Computed values

* C2H18CdN2O12S2 (P-1, triclinic), (001) plane strained biaxially by +0.8%: HSE06+D3 theoretical lowest direct bandgap 6.772 eV
* C30H36Br2N2O4 (P-1): HSE06+D3 theoretical band gap 2.7 eV
* Rb2TeCl4Br2 (I4/mmm, tetragonal), +1.6% uniaxial deformation along [110]: HSE06 theoretical band gap 3.0 eV
* Zr3Co8In (P3m1, trigonal), spin-polarized, FM: HSE06 (remark: doubtful: it includes the strain energy of another functional's geometry) formation energy -0.2 eV/atom
* W2S3Se (R3m), -1.2% biaxial strain in the (0001) plane: r2SCAN+D3(BJ) cell parameter a 3.162 angstrom, c-axis lattice parameter 75.88 angstrom, density 8.231 g cm⁻³, nearest-neighbor distance averaged over all atoms 2.418 angstrom, smallest first-neighbour distance of selenium 2.510 angstrom, longest center-to-vertex distance in the Se coordination polyhedron 2.511 angstrom
* C26H17F2NO4 (P-1), at 2 GPa: rVV10 (remark: without LO-TO splitting) top zone-centre optical mode 3181 cm⁻¹
* Ca3Y (Cmmm, orthorhombic), pressurized to 8 GPa: optB88-vdW theoretical band gap 0.0 eV
* CS2 (Cmce), at 1 GPa: HSE06+D3 longest center-to-vertex distance in the C coordination polyhedron 1.541 angstrom, volume change -15.30 %
* Y6CoBiSb (P-6, hexagonal), (10-10) plane strained biaxially by +3%: PET-MAD-S 1.6 (machine-learned potential) volume 28 Å³ per atom
* Cd3Hg2Se4Te (Imm2, orthorhombic): PBEsol lowest ω_opt(Γ) (< 0 if imaginary) 21.63 cm⁻¹
* Sn4SSe2Te (R3m): PET-MAD-S 1.6 (machine-learned potential) lowest ω_opt(Γ) (< 0 if imaginary) 34.66 cm⁻¹
* MnFeCo2Ni (Fmm2, orthorhombic), (001) plane strained biaxially by +2.4%: r2SCAN electronic DOS in a window of about ±0.2 eV centered on the Fermi energy 0.765 states/eV per atom, spin polarisation in the vicinity of the Fermi level -48.86 %, maximum local spin moment 3.001 μB
* In3Al5PAs7 (Pm, monoclinic): PBEsol+D3(BJ) theoretical lowest direct bandgap 1.122 eV
* BaCaCu4O6 (P21/m): BEEF-vdW (remark: doubtful: the gap is so narrow that the bands may be inverted) directional harmonic mean hole mass ⟨1/mh*⟩⁻¹ 1.541 m_0
* Y3Zn2Ga (P-3m1), +1.6% biaxial strain in the (0001) plane: HSE06 theoretical band gap 0.0 eV
* Rb2NiBrCl2I (Amm2, orthorhombic), same cell size and shape as Rb2PdBrCl2I: PBEsol theoretical lowest direct bandgap 0.474 eV
* RuCo5Cu2 (P-6m2, hexagonal), applied [11-20]–[0001] shear of +3.38%: MACE-MPA-0 (machine-learned potential) strain energy per atom 2.712 meV per atom, shear component of the stress tensor 2.161 GPa
* CdZrO3 (R-3, rhombohedral): MACE-MPA-0 (machine-learned potential) bulk modulus B 133 GPa
* YGaI2Cl2 (P-1, triclinic), (001) biaxial strain, ε∥ = +2%, ε⊥ = 0: r2SCAN+rVV10 nearest-neighbor distance averaged over all atoms 2.824 angstrom, smallest first-neighbour distance of gallium 2.947 angstrom, longest center-to-vertex distance in the Ga coordination polyhedron 3.315 angstrom
* Yb2H3Br (P-3m1, trigonal): r2SCAN θD from elastic constants 289.4 K
* C12H12Cl4N2Pt (P-1, triclinic): rVV10 volume 12 Å³ per atom; vs expt.: volume = 11.68 Å³/atom (173 K, diffraction)
* Ge2Bi2Te5 (P1, triclinic), ordering with P1 symmetry, 44% of pairs unlike: r2SCAN formation energy -0.1 eV/atom; vs expt.: Ge2Bi2Te5 (P-3m1): formation enthalpy = -210 kJ/mol (powder, 298 K, EMF of concentration cells)
* MgAg2TeSe4 (Imma, orthorhombic), ordering with Imma symmetry, 62% of pairs unlike: PBEsol electronic DOS in a window of about ±0.4 eV centered on the Fermi energy 0.401 states/eV per atom, energy per atom referenced to the Imma-ordered phase with 46% unlike pairs 6.943 meV per atom
* post-aragonite CaCO3: AM05 (remark: doubtful) directional harmonic mean hole mass ⟨1/mh*⟩⁻¹ 1.394 m_0
* Cu4CoSi2S7 (C2): MACE-MPA-0 (machine-learned potential) (remark: not the ground state; without LO-TO splitting) top zone-centre optical mode 479 cm⁻¹
* Sc4HfTaCo6 (I4/mmm): HSE12s electronic DOS in a window of about ±0.4 eV centered on the Fermi energy 0.418 states/eV per atom, spin polarisation in the vicinity of the Fermi level 17.86 %, maximum local spin moment 1.801 μB
* RePt3O6 (Cmmm, orthorhombic), same cell size and shape as MnPt3O6: PBEsol+U theoretical band gap 0.0 eV
* Cd2CrAl3O8 (R-3m): PBEsol maximum local spin moment 2.821 μB
* TiTaCu5Pt (Pmm2, orthorhombic): r2SCAN density 11.32 g cm⁻³, nearest-neighbor distance averaged over all atoms 2.629 angstrom, cell parameter a 2.679 angstrom, b lattice parameter 4.395 angstrom, c-axis lattice parameter 9.237 angstrom, avg. NN distance at the Cu site (12 neighbors) 2.675 angstrom
* ThCr2Si2-type BaPd2As2 (I4/mmm): PBEsol+DMFT largest long-lived d-shell local moment in the paramagnetic state 0.000 μB, max. instantaneous d moment 0.710 μB, mass enhancement factor 1.022
* Au2Pb5 (R-3m, rhombohedral): optB88-vdW theoretical band gap 0.0 eV
* Sr2ReRhO6 (R-3): r2SCAN+SOC magnetic moment per atom 0.2 μ_B/atom